Relaxed structures from a DFT study of Se on O's site in PbZrO3 (Pbam)

They can include metastable forms and reference structures, such as a clean host or a free molecule. Learned potentials proposed many of the starting structures, and made any amorphous part.

A periodic cell (O95Pb32SeZr32, charge +4), relaxed in r2SCAN:
160
Lattice="0 11.8259 -8.2202 0 -11.8259 -8.2202 -11.8314 0 -8.2202" pbc="T T T"
O -8.867 -0.006 -22.447
O -11.794 0.037 -22.209
O -10.518 -1.837 -20.558
O -10.532 4.377 -20.606
Pb -10.68 1.396 -20.529
O -11.801 0.026 -18.887
O -5.928 -0.011 -18.847
O -8.875 0.007 -18.712
Zr -10.408 -7.375 -18.48
Zr -10.289 -1.485 -18.51
Zr -7.462 1.477 -18.531
Zr -10.405 4.468 -18.477
O -8.663 3.175 -18.36
O -9.064 -3.113 -18.29
O -6.11 -2.806 -18.29
O -5.688 2.769 -18.312
O -11.629 2.836 -18.243
Pb -10.576 -10.332 -16.465
O -7.665 -4.727 -16.451
Pb -7.096 -1.513 -16.466
O -4.728 -1.159 -16.453
O -10.608 -1.128 -16.454
O -1.177 1.122 -16.457
O -7.122 1.185 -16.452
Pb -10.597 1.545 -16.454
O -10.237 -6.937 -16.403
Pb -10.11 -4.396 -16.442
Pb -4.722 1.5 -16.441
Pb -7.631 4.349 -16.4
O -9.933 4.742 -16.411
O -7.677 6.989 -16.44
Pb -10.222 7.303 -16.449
O -11.665 -8.927 -14.666
O -8.68 -8.788 -14.722
O -3.162 -3.114 -14.598
O -6.116 -2.801 -14.607
O -11.614 2.791 -14.616
O -5.711 2.792 -14.572
O -8.666 3.094 -14.575
O -9.053 8.712 -14.565
Zr -10.162 -7.541 -14.45
Zr -7.27 -4.493 -14.466
O -9.078 -3.138 -14.461
O -2.764 3.095 -14.534
Zr -10.347 -1.458 -14.437
Zr -4.356 -1.476 -14.387
Zr -1.503 1.44 -14.42
Zr -7.481 1.451 -14.384
Zr -10.386 4.43 -14.354
Zr -4.507 4.46 -14.427
O -11.803 5.927 -14.351
Zr -7.366 7.41 -14.388
Zr -10.272 10.334 -14.386
O -2.951 0.004 -14.255
O -5.867 -5.911 -14.171
O -8.875 -0.04 -14.211
O -5.913 5.921 -14.139
O -8.873 -5.878 -14.011
O -2.95 -5.926 -13.958
O -5.914 -0.002 -14.027
O -8.852 5.893 -13.97
O -2.955 5.944 -14.043
Pb -4.158 -4.496 -12.395
Pb -9.652 -4.126 -12.377
Pb -7.055 -1.434 -12.421
Pb -4.787 1.472 -12.43
Pb -7.673 4.463 -12.369
O -7.204 -9.958 -12.344
O -4.32 -7.772 -12.326
Pb -1.79 -7.412 -12.308
O -7.467 -4.086 -12.335
O -1.625 -4.059 -12.324
O -10.532 -2.017 -12.333
O -4.582 -1.807 -12.322
Pb -1.157 -1.49 -12.343
Pb -10.651 1.518 -12.313
O -7.25 1.798 -12.316
O -1.328 1.802 -12.326
O -10.213 4.067 -12.313
O -4.333 4.111 -12.325
Pb -1.979 4.125 -12.348
Pb -4.36 7.158 -12.268
Pb -10.038 7.378 -12.334
O -7.506 7.751 -12.327
O -4.606 9.961 -12.345
Pb -4.717 -10.335 -12.209
Pb -7.517 -7.257 -12.189
Pb -7.098 10.326 -12.242
O -8.931 -5.842 -10.74
O -2.954 5.936 -10.682
O -3.014 -5.878 -10.649
O -5.923 -0.007 -10.619
O -8.838 5.871 -10.619
O -6.021 -6.026 -10.494
O -0.01 -5.929 -10.488
O -5.845 5.973 -10.498
O -8.936 0.004 -10.417
O -2.909 -0.027 -10.372
Zr -1.523 -10.369 -10.284
Zr -4.468 -7.403 -10.273
Zr -1.421 -4.457 -10.295
Zr -4.367 -1.445 -10.286
Zr -7.479 1.423 -10.28
Zr -7.357 7.383 -10.285
Zr -4.361 10.33 -10.309
Zr -7.327 -4.451 -10.195
O -9.053 -3.141 -10.214
Zr -10.331 -1.488 -10.24
Zr -1.519 1.454 -10.248
Zr -4.474 4.434 -10.231
Zr -1.452 7.333 -10.166
O -2.739 -8.724 -10.076
O -11.611 2.77 -10.052
O -2.762 3.111 -10.12
O -0.186 -2.817 -10.045
O -3.092 8.727 -10.044
O -3.101 -3.062 -9.911
O -5.994 -2.937 -9.935
O -5.831 2.922 -9.932
O -8.725 3.054 -9.909
O -0.16 8.913 -9.942
O -0.024 5.855 -9.769
Pb -4.353 -4.315 -8.369
Pb -7.473 4.273 -8.352
Pb -1.264 -1.487 -8.313
Pb -1.716 -7.483 -8.22
O -4.16 -7.117 -8.228
O -1.629 -4.913 -8.237
Pb -7.119 -1.487 -8.219
O -10.641 -1.153 -8.223
O -4.77 -1.088 -8.223
O -7.09 1.085 -8.22
O -1.139 1.138 -8.209
Pb -4.715 1.498 -8.239
Pb -1.633 4.445 -8.22
O -4.139 4.818 -8.217
O -1.883 7.046 -8.169
Pb -4.209 7.441 -8.203
Pb -1.234 10.264 -8.212
O -3.174 -3.019 -6.59
O -6.072 -2.855 -6.485
O -0.192 -2.875 -6.526
O -5.784 2.868 -6.514
O -0.205 9.013 -6.41
Zr -1.69 -4.265 -6.347
O -2.784 3.062 -6.345
Zr -1.537 1.469 -6.155
Zr -4.457 4.391 -6.172
Zr -4.432 -1.407 -6.142
Zr -7.4 1.412 -6.135
Zr -1.433 7.378 -6.127
O -2.918 -0.039 -6.002
O -5.91 0.006 -5.809
O -0.002 -0.067 -5.715
Se -0.02 -5.582 -4.408
O -1.31 -4.181 -4.19
Pb -1.19 -1.405 -4.115
O -1.3 1.819 -4.109
O -0.03 -0.093 -2.484
O -2.973 0.012 -2.266

A periodic cell (O95Pb32SeZr32, charge -2), relaxed in r2SCAN:
160
Lattice="0 11.8259 -8.2202 0 -11.8259 -8.2202 -11.8314 0 -8.2202" pbc="T T T"
O -11.742 0.046 -22.294
Pb -10.528 1.378 -20.552
O -10.1 3.885 -20.553
O -10.498 -1.802 -20.54
O -5.874 0.055 -18.827
O -8.86 -0.023 -18.63
Zr -10.351 4.43 -18.558
Zr -10.342 -7.419 -18.463
O -11.801 -5.905 -18.533
Zr -10.282 -1.5 -18.47
Zr -7.452 1.473 -18.487
O -11.739 -8.915 -18.225
O -9.042 -3.1 -18.236
O -6.077 -2.853 -18.206
O -11.675 2.859 -18.196
O -5.781 2.872 -18.215
O -8.762 3.009 -18.105
Pb -10.654 -10.39 -16.499
O -1.283 1.068 -16.468
Pb -10.597 1.574 -16.466
O -10.071 4.81 -16.45
Pb -10.103 7.402 -16.497
O -9.878 -7.174 -16.426
O -7.692 -4.83 -16.427
Pb -10.103 -4.526 -16.386
Pb -7.102 -1.517 -16.441
O -10.662 -1.167 -16.432
O -4.725 -1.105 -16.438
O -7.087 1.115 -16.43
Pb -4.712 1.542 -16.429
Pb -7.669 4.378 -16.442
O -7.701 7.065 -16.432
O -10.627 10.612 -16.445
Pb -7.353 -7.405 -16.199
O -11.77 -8.943 -14.906
O -3.122 -3.057 -14.672
O -6.07 -2.844 -14.666
O -11.649 2.849 -14.685
O -9.094 -3.127 -14.61
O -0.231 -2.786 -14.566
O -5.74 2.822 -14.641
O -8.704 3.078 -14.647
O -2.764 3.142 -14.556
O -9.169 8.602 -14.613
O -9.383 -9.74 -14.461
Zr -7.436 -10.333 -14.384
Zr -9.971 -7.781 -14.42
O -5.994 -6.037 -14.355
Zr -7.34 -4.421 -14.374
Zr -10.33 -1.47 -14.384
Zr -4.358 -1.434 -14.381
Zr -7.457 1.456 -14.386
Zr -1.481 1.501 -14.396
Zr -10.411 4.453 -14.385
Zr -4.501 4.483 -14.387
Zr -7.378 7.387 -14.383
Zr -10.264 10.33 -14.396
Se -11.824 -5.975 -14.173
O -8.872 -0.023 -14.237
O -2.921 0.001 -14.246
O -11.823 5.936 -14.24
O -5.991 5.898 -14.207
O -8.592 11.461 -14.185
O -2.969 -5.875 -14.022
O -5.917 -0.008 -14.028
O -11.791 0.069 -14.012
O -8.874 5.887 -13.965
O -8.833 -5.901 -13.937
O -3.128 6.042 -13.945
Pb -7.405 -7.385 -12.609
Pb -10.026 -4.499 -12.353
Pb -1.117 -1.51 -12.359
O -7.218 1.826 -12.351
Pb -7.19 10.359 -12.419
Pb -4.732 -10.362 -12.286
O -7.267 -9.986 -12.314
O -4.323 -7.706 -12.336
Pb -4.088 -4.401 -12.251
O -7.432 -4.072 -12.331
O -1.629 -4.073 -12.319
O -10.521 -1.807 -12.339
O -4.582 -1.826 -12.337
Pb -7.082 -1.441 -12.322
Pb -10.656 1.469 -12.329
Pb -4.769 1.517 -12.33
O -1.242 1.825 -12.345
O -10.28 4.093 -12.332
O -4.393 4.083 -12.32
Pb -1.822 4.428 -12.319
Pb -7.689 4.455 -12.321
Pb -10.054 7.336 -12.335
O -7.579 7.779 -12.323
O -4.544 10.022 -12.337
Pb -1.751 -7.401 -12.244
Pb -4.292 7.317 -12.219
O -2.935 -5.919 -10.664
O -5.931 -0.012 -10.702
O -8.882 5.923 -10.703
O -3.002 5.947 -10.669
O -8.88 -5.901 -10.616
O -11.787 0.056 -10.636
O -8.824 -0.056 -10.458
O -0.048 -0.062 -10.544
O -0.029 5.884 -10.517
O -5.887 5.963 -10.531
O -2.984 0.027 -10.398
Zr -1.552 -10.341 -10.271
O -5.779 -5.772 -10.309
Zr -7.34 -4.453 -10.295
Zr -10.287 -1.487 -10.3
Zr -4.412 -1.44 -10.275
Zr -7.463 1.474 -10.282
Zr -1.509 1.47 -10.31
Zr -4.526 4.441 -10.265
Zr -7.365 7.383 -10.262
Zr -1.439 7.392 -10.314
Zr -4.399 10.367 -10.3
Zr -4.476 -7.384 -10.248
Zr -1.411 -4.465 -10.233
O -8.727 3.029 -10.172
O -2.833 -8.761 -10.126
O -3.216 -3.12 -10.112
O -0.191 -2.832 -10.056
O -5.693 2.758 -10.076
O -2.776 3.101 -10.069
O -0.205 9.022 -10.084
O -9.02 -3.062 -10.012
O -6.112 -2.803 -10.011
O -3.146 8.757 -9.953
Pb -4.307 -4.45 -8.374
Pb -1.218 -1.421 -8.334
Pb -1.677 4.382 -8.291
O -4.174 -7.045 -8.208
O -1.883 -4.689 -8.225
Pb -7.216 -1.504 -8.241
O -4.813 -1.039 -8.228
O -7.117 1.179 -8.215
O -1.217 1.153 -8.226
Pb -4.652 1.518 -8.242
O -4.097 4.756 -8.242
O -1.731 7.055 -8.241
Pb -4.158 7.483 -8.211
Pb -1.243 10.288 -8.209
Pb -1.543 -7.444 -8.085
O -3.34 -2.988 -6.566
O -0.334 -2.677 -6.375
O -5.654 2.796 -6.402
O -2.718 3.126 -6.409
O -6.233 -2.724 -6.349
Zr -1.76 -4.132 -6.17
Zr -4.471 -1.367 -6.151
Zr -1.511 1.474 -6.173
Zr -4.374 4.436 -6.172
Zr -1.43 7.377 -6.165
O -2.975 0.041 -6.019
O -5.907 0.075 -5.722
O -1.783 -3.914 -4.095
Pb -1.189 -1.402 -4.061
O -1.299 1.862 -4.119
O -2.928 -0.032 -2.269

A periodic cell (O95Pb32SeZr32, charge -1, atomic moments summing to 0.5 μB), relaxed in r2SCAN:
160
Lattice="0 11.8259 -8.2202 0 -11.8259 -8.2202 -11.8314 0 -8.2202" pbc="T T T"
O -8.918 0.041 -22.437
Pb -10.617 1.366 -20.57
O -10.516 -1.838 -20.545
O -10.111 3.897 -20.531
O -5.897 0.012 -18.883
O -11.815 -0.007 -18.847
O -8.822 -0.068 -18.663
O -11.828 5.908 -18.727
Zr -10.367 4.436 -18.554
Zr -10.43 -7.394 -18.516
Zr -10.292 -1.501 -18.465
Zr -7.453 1.469 -18.496
O -9.102 -3.152 -18.351
O -11.667 -5.723 -18.315
O -6.154 -2.773 -18.312
O -11.639 -9.011 -18.181
O -5.757 2.82 -18.198
O -11.674 2.856 -18.177
O -8.743 3.008 -18.132
Pb -10.575 -10.39 -16.547
Pb -7.667 4.404 -16.452
O -10.054 4.803 -16.45
O -9.933 -7.111 -16.442
O -7.693 -4.754 -16.443
Pb -10.176 -4.579 -16.437
Pb -7.107 -1.532 -16.403
O -10.636 -1.193 -16.437
O -4.761 -1.117 -16.434
O -7.071 1.085 -16.429
O -1.204 1.164 -16.431
Pb -4.716 1.528 -16.417
Pb -10.595 1.569 -16.446
O -7.714 7.056 -16.427
Pb -10.093 7.406 -16.428
O -8.385 -8.721 -14.726
O -3.035 -2.968 -14.656
O -11.659 2.854 -14.695
O -8.686 3.078 -14.659
O -11.434 -9.191 -14.606
O -6.068 -2.849 -14.617
O -5.671 2.753 -14.58
O -9.069 8.726 -14.601
O -9.1 -3.153 -14.482
O -2.624 3.223 -14.502
Zr -10.046 -7.692 -14.368
Zr -7.32 -4.498 -14.394
Zr -10.326 -1.508 -14.391
Zr -4.351 -1.455 -14.377
Zr -7.473 1.442 -14.385
Zr -1.488 1.475 -14.388
Zr -10.401 4.457 -14.395
Zr -4.502 4.491 -14.37
Zr -7.349 7.388 -14.383
Zr -10.299 10.342 -14.384
O -5.975 -6.026 -14.289
O -6.027 5.828 -14.257
O -3.12 -5.73 -14.201
O -8.874 -0.037 -14.227
O -3.019 0.112 -14.227
O -8.793 -5.979 -13.95
O -0.059 -0.075 -13.99
O -5.946 -0.033 -14.005
O -11.781 0.059 -14.019
O -8.908 5.928 -14.024
O -3.182 6.092 -13.973
Pb -9.989 -4.459 -12.396
Pb -7.063 -1.503 -12.388
Pb -4.773 1.505 -12.419
Pb -7.719 4.428 -12.358
Pb -4.754 -10.284 -12.282
O -7.23 -9.945 -12.319
O -4.718 -7.683 -12.312
Pb -7.363 -7.323 -12.339
Pb -4.105 -4.462 -12.292
O -1.625 -4.156 -12.314
O -7.416 -4.139 -12.32
O -10.553 -1.813 -12.322
O -4.581 -1.848 -12.333
Pb -1.149 -1.501 -12.283
Pb -10.623 1.407 -12.336
O -7.254 1.827 -12.346
O -1.264 1.843 -12.323
O -10.161 4.071 -12.342
O -4.355 4.083 -12.324
Pb -1.81 4.35 -12.329
Pb -10.015 7.412 -12.292
O -7.548 7.73 -12.328
O -4.539 9.974 -12.331
Pb -1.577 -7.483 -12.162
Pb -7.108 10.324 -12.184
Pb -4.283 7.33 -12.139
O -5.932 -0.019 -10.709
O -8.829 -5.96 -10.615
O -2.957 -5.924 -10.623
O -11.782 0.056 -10.619
O -8.834 5.87 -10.646
O -2.993 5.942 -10.63
O -8.877 -0.024 -10.434
O -2.917 -0.026 -10.42
O -5.909 5.925 -10.419
Zr -1.524 -10.358 -10.252
Zr -4.466 -7.399 -10.263
O -5.891 -5.898 -10.332
Zr -7.351 -4.457 -10.277
Zr -10.293 -1.505 -10.282
Zr -4.401 -1.426 -10.274
Zr -7.441 1.436 -10.281
Zr -1.508 1.465 -10.285
Zr -4.493 4.425 -10.262
Zr -7.365 7.375 -10.26
Zr -1.436 7.372 -10.302
Zr -4.357 10.354 -10.271
O -2.791 -8.741 -10.246
Zr -1.434 -4.438 -10.229
O -0.248 -2.773 -10.072
O -8.703 3.053 -10.065
O -0.223 9.032 -10.067
O -9.039 -3.096 -10.035
O -3.183 -3.089 -10.041
O -6.077 -2.846 -9.971
O -5.776 2.84 -10.017
O -2.786 3.069 -10.032
O -3.165 8.739 -9.983
Pb -4.316 -4.387 -8.355
Pb -7.526 4.403 -8.394
Pb -7.155 -1.564 -8.254
Pb -1.26 -1.435 -8.273
Pb -1.682 4.351 -8.257
Pb -1.681 -7.306 -8.172
O -4.118 -7.137 -8.199
O -1.906 -4.766 -8.215
O -10.646 -1.176 -8.221
O -4.803 -1.039 -8.232
O -7.083 1.079 -8.231
O -1.174 1.112 -8.226
Pb -4.614 1.571 -8.233
O -4.167 4.749 -8.235
O -1.715 7.092 -8.245
Pb -1.238 10.226 -8.188
Pb -4.122 7.347 -8.095
O -3.28 -2.931 -6.706
O -2.774 3.047 -6.55
O -6.113 -2.826 -6.437
O -0.342 -2.687 -6.363
O -5.605 2.713 -6.402
O -0.153 8.96 -6.419
Zr -7.365 1.383 -6.181
Zr -1.511 1.466 -6.165
Zr -1.411 7.359 -6.151
Zr -1.798 -4.13 -6.147
Zr -4.46 -1.384 -6.146
Zr -4.39 4.408 -6.125
Se -0.063 -5.964 -5.965
O -2.97 0.029 -6.027
O -0.044 5.86 -6.033
O -5.946 -0.022 -5.694
O -1.821 -3.907 -4.093
Pb -1.17 -1.419 -4.051
O -1.258 1.86 -4.115
O -2.919 -0.019 -2.198

A periodic cell (O95Pb32SeZr32, charge +1, atomic moments summing to 0.8 μB), relaxed in r2SCAN with forces of up to 0.13 eV/Å left:
160
Lattice="0 11.8259 -8.2202 0 -11.8259 -8.2202 -11.8314 0 -8.2202" pbc="T T T"
O -11.826 -0.017 -22.247
O -10.535 -1.833 -20.543
Pb -10.666 1.364 -20.453
O -9.984 3.893 -20.54
O -5.928 0.013 -18.872
O -8.928 0.014 -18.64
Zr -10.415 -7.382 -18.47
Zr -10.311 -1.512 -18.483
Zr -7.482 1.447 -18.491
Zr -10.407 4.449 -18.534
O -9.071 -3.102 -18.292
O -6.127 -2.812 -18.285
O -11.633 2.81 -18.286
O -5.723 2.807 -18.278
O -11.654 -9.002 -18.243
O -8.683 3.081 -18.159
Pb -10.62 -10.36 -16.498
Pb -7.567 -7.42 -16.526
O -10.088 4.796 -16.464
O -10.028 -7.038 -16.432
O -7.725 -4.727 -16.433
Pb -10.155 -4.487 -16.41
Pb -7.148 -1.545 -16.424
O -10.673 -1.185 -16.429
O -4.773 -1.142 -16.435
O -7.103 1.114 -16.433
O -1.2 1.111 -16.44
Pb -10.621 1.55 -16.446
Pb -4.723 1.533 -16.405
Pb -7.687 4.363 -16.405
O -7.737 7.123 -16.448
Pb -10.152 7.407 -16.424
O -10.649 10.616 -16.443
O -8.666 -8.987 -14.962
O -8.742 3.045 -14.669
O -11.608 -9.038 -14.65
O -3.195 -3.136 -14.597
O -6.169 -2.787 -14.597
O -0.246 -2.799 -14.617
O -5.764 2.838 -14.634
O -11.684 2.857 -14.644
O -2.772 3.099 -14.603
O -9.184 8.627 -14.556
O -9.193 -3.219 -14.503
Zr -10.077 -7.709 -14.391
Zr -4.487 -7.396 -14.377
Zr -7.337 -4.508 -14.395
Zr -10.357 -1.473 -14.4
Zr -4.389 -1.467 -14.387
Zr -7.482 1.447 -14.381
Zr -1.523 1.464 -14.381
Zr -10.417 4.446 -14.385
Zr -4.52 4.481 -14.369
Zr -7.367 7.396 -14.387
Zr -10.312 10.341 -14.374
O -2.954 -0.017 -14.256
O -11.772 5.975 -14.252
O -5.912 5.965 -14.286
O -8.791 11.706 -14.257
O -5.749 -5.784 -14.238
O -8.848 -0.084 -14.232
O -8.561 -6.209 -14.094
O -2.888 -5.97 -14.01
O -5.909 0.015 -14.005
O -11.763 0.072 -13.977
O -8.845 5.865 -14.018
O -2.979 5.925 -13.977
Se -11.642 -5.713 -13.854
Pb -4.122 -4.415 -12.389
Pb -7.088 -1.462 -12.393
Pb -4.776 1.469 -12.368
Pb -10.068 7.377 -12.376
O -7.313 -9.976 -12.334
O -4.277 -7.746 -12.319
Pb -1.79 -7.342 -12.308
O -7.559 -4.129 -12.331
O -1.624 -4.094 -12.331
O -10.545 -1.898 -12.326
O -4.593 -1.843 -12.341
Pb -1.179 -1.495 -12.341
Pb -10.672 1.499 -12.318
O -7.268 1.83 -12.334
O -1.323 1.793 -12.327
O -10.216 4.092 -12.327
O -4.382 4.09 -12.321
Pb -1.853 4.442 -12.317
Pb -7.731 4.453 -12.308
O -7.551 7.731 -12.331
O -4.577 9.98 -12.329
Pb -7.113 10.272 -12.319
Pb -4.736 -10.344 -12.194
Pb -7.581 -7.351 -12.189
Pb -9.92 -4.208 -12.216
Pb -4.258 7.403 -12.213
O -8.858 -5.94 -10.66
O -5.923 0.003 -10.722
O -2.99 5.918 -10.656
O -2.959 -5.917 -10.634
O -11.805 0.028 -10.628
O -0.038 -0.028 -10.604
O -8.869 5.887 -10.644
O -0.014 5.921 -10.475
O -5.904 -5.902 -10.37
O -0.014 -5.913 -10.377
O -8.88 -0.027 -10.412
O -2.981 0.009 -10.394
O -5.944 5.91 -10.367
Zr -1.544 -10.342 -10.257
Zr -4.472 -7.393 -10.266
Zr -1.442 -4.438 -10.267
Zr -10.346 -1.444 -10.264
Zr -4.413 -1.45 -10.288
Zr -7.454 1.444 -10.274
Zr -1.556 1.48 -10.288
Zr -4.514 4.446 -10.272
Zr -7.385 7.391 -10.27
Zr -1.461 7.397 -10.305
Zr -4.4 10.365 -10.271
Zr -7.332 -4.45 -10.245
O -9.129 -3.149 -10.154
O -3.178 -3.087 -10.06
O -6.115 -2.832 -10.055
O -0.212 -2.818 -10.054
O -2.764 -8.719 -9.986
O -5.761 2.823 -9.987
O -8.692 3.068 -10.027
O -2.799 3.091 -10.021
O -3.197 8.731 -9.989
O -0.227 9.009 -10.047
Pb -4.314 -4.435 -8.403
Pb -1.267 -1.412 -8.331
Pb -1.752 -7.406 -8.16
O -4.137 -7.042 -8.211
O -1.843 -4.727 -8.204
Pb -7.2 -1.499 -8.25
O -4.814 -1.113 -8.232
O -7.032 1.001 -8.237
O -1.179 1.142 -8.22
Pb -4.685 1.554 -8.243
Pb -1.759 4.397 -8.215
O -4.136 4.787 -8.214
O -1.784 7.065 -8.238
Pb -4.21 7.419 -8.207
Pb -1.251 10.281 -8.203
O -3.461 -3.126 -6.513
O -5.785 2.871 -6.454
O -2.8 3.063 -6.426
O -6.271 -2.693 -6.338
O -0.423 -2.627 -6.35
Zr -1.79 -4.148 -6.191
Zr -4.463 -1.386 -6.171
Zr -1.536 1.48 -6.155
Zr -1.434 7.368 -6.174
Zr -7.385 1.382 -6.147
O -2.889 -0.079 -6.032
O -5.849 0.066 -5.718
O -1.871 -3.896 -4.092
Pb -1.247 -1.398 -4.124
O -1.338 1.832 -4.1
O -2.984 0.025 -2.216

A periodic cell (O95Pb32SeZr32, charge +3, atomic moments summing to 0.8 μB), relaxed in r2SCAN:
160
Lattice="0 11.8259 -8.2202 0 -11.8259 -8.2202 -11.8314 0 -8.2202" pbc="T T T"
O -8.885 0.014 -22.481
O -11.826 0.012 -22.221
O -10.528 -1.831 -20.554
O -10.223 4.102 -20.608
Pb -10.664 1.443 -20.521
O -11.811 0.021 -18.86
O -5.923 -0.006 -18.87
O -11.822 -5.913 -18.752
O -8.86 -0.007 -18.687
Zr -10.398 -7.373 -18.487
Zr -10.296 -1.47 -18.501
Zr -7.463 1.478 -18.516
Zr -10.412 4.489 -18.489
O -9.079 -3.114 -18.3
O -6.127 -2.782 -18.299
O -5.674 2.765 -18.328
O -8.674 3.137 -18.315
O -11.641 2.853 -18.25
Pb -10.553 -10.335 -16.5
O -4.705 -1.171 -16.456
O -10.619 -1.122 -16.452
O -1.211 1.141 -16.458
Pb -10.602 1.57 -16.455
Pb -10.166 7.349 -16.451
O -10.273 -6.922 -16.426
O -7.652 -4.683 -16.446
Pb -10.105 -4.375 -16.417
Pb -7.099 -1.531 -16.446
O -7.096 1.187 -16.449
Pb -4.71 1.512 -16.447
Pb -7.644 4.396 -16.44
O -9.966 4.727 -16.421
O -7.683 6.989 -16.429
O -8.672 -8.832 -14.845
O -11.644 -8.955 -14.654
O -3.172 -3.126 -14.563
O -6.117 -2.779 -14.6
O -11.622 2.808 -14.633
O -5.682 2.774 -14.564
O -8.647 3.123 -14.568
O -9.041 8.743 -14.599
Zr -10.131 -7.572 -14.5
O -9.042 -3.078 -14.505
O -2.759 3.1 -14.497
Zr -7.289 -4.492 -14.424
Zr -4.348 -1.475 -14.394
Zr -10.321 -1.437 -14.431
Zr -1.489 1.434 -14.425
Zr -7.472 1.474 -14.395
Zr -10.39 4.443 -14.364
Zr -4.517 4.484 -14.43
Zr -7.373 7.416 -14.384
Zr -10.283 10.349 -14.376
Zr -1.422 -4.444 -14.337
O -11.809 5.925 -14.32
O -5.788 -5.838 -14.245
O -8.878 0.008 -14.241
O -2.964 0.017 -14.232
O -5.959 5.893 -14.159
O -8.815 -5.945 -14.076
O -2.92 -5.928 -13.964
O -5.913 -0.003 -14.019
O -8.878 5.919 -13.978
O -2.991 5.956 -14.042
Se -11.815 -5.866 -12.723
Pb -7.033 -1.461 -12.451
Pb -4.779 1.483 -12.467
Pb -4.152 -4.476 -12.405
Pb -7.677 4.46 -12.406
O -7.248 -9.97 -12.348
O -4.297 -7.754 -12.328
Pb -1.761 -7.374 -12.275
Pb -9.741 -4.057 -12.333
O -7.393 -4.117 -12.316
O -1.607 -4.053 -12.312
O -10.505 -1.793 -12.32
O -4.592 -1.829 -12.318
Pb -1.158 -1.476 -12.323
Pb -10.661 1.515 -12.324
O -7.237 1.82 -12.318
O -1.311 1.803 -12.317
O -10.197 4.061 -12.322
O -4.394 4.126 -12.312
Pb -2.04 4.095 -12.339
Pb -10.055 7.375 -12.299
O -7.488 7.757 -12.329
O -4.629 9.955 -12.348
Pb -4.72 -10.324 -12.192
Pb -7.641 -7.286 -12.189
Pb -4.378 7.177 -12.21
Pb -7.099 10.335 -12.213
O -2.947 5.929 -10.68
O -8.875 -5.9 -10.634
O -2.968 -5.895 -10.631
O -5.924 -0.016 -10.621
O -8.841 5.89 -10.629
O -5.827 6.004 -10.475
O -5.959 -5.978 -10.409
O -2.897 -0.045 -10.372
O -8.957 0.073 -10.362
Zr -1.535 -10.361 -10.285
Zr -4.468 -7.383 -10.275
Zr -1.42 -4.449 -10.271
Zr -4.369 -1.444 -10.278
Zr -7.45 1.442 -10.279
Zr -7.365 7.391 -10.274
Zr -4.359 10.333 -10.31
Zr -7.323 -4.449 -10.22
Zr -10.304 -1.453 -10.237
Zr -1.518 1.446 -10.242
Zr -4.474 4.441 -10.216
Zr -1.452 7.341 -10.158
O -2.732 -8.709 -10.078
O -9.008 -3.066 -10.099
O -11.616 2.787 -10.061
O -2.788 3.093 -10.085
O -3.111 8.708 -10.138
O -0.188 -2.808 -10.03
O -0.165 8.948 -10
O -3.094 -3.067 -9.894
O -5.969 -2.943 -9.887
O -5.834 2.94 -9.909
O -8.716 3.068 -9.901
O -0.012 5.904 -9.837
Pb -4.412 -4.278 -8.341
Pb -1.251 -1.488 -8.279
Pb -7.435 4.285 -8.345
Pb -1.703 -7.483 -8.213
O -4.155 -7.143 -8.222
O -1.523 -4.923 -8.205
Pb -7.122 -1.489 -8.218
O -10.676 -1.133 -8.216
O -4.745 -1.077 -8.218
O -7.059 1.078 -8.225
O -1.149 1.154 -8.211
Pb -4.692 1.488 -8.216
Pb -1.642 4.431 -8.205
O -4.12 4.851 -8.212
O -1.875 7.081 -8.168
Pb -4.224 7.412 -8.168
Pb -1.21 10.267 -8.22
O -3.124 -3.005 -6.566
O -6.026 -2.892 -6.522
O -5.78 2.88 -6.501
O -0.171 -2.878 -6.445
O -2.784 3.078 -6.403
O -0.195 9.011 -6.429
Zr -1.667 -4.29 -6.319
Zr -1.547 1.476 -6.155
Zr -4.448 4.407 -6.154
Zr -4.423 -1.417 -6.136
Zr -7.392 1.403 -6.143
O -2.949 -0.008 -6.011
O -5.923 -0.016 -5.811
O -0.029 -0.041 -5.753
O -1.16 -4.431 -4.195
Pb -1.12 -1.403 -4.107
O -1.308 1.834 -4.117
O -0.055 -0.058 -2.454
O -2.998 0.034 -2.278
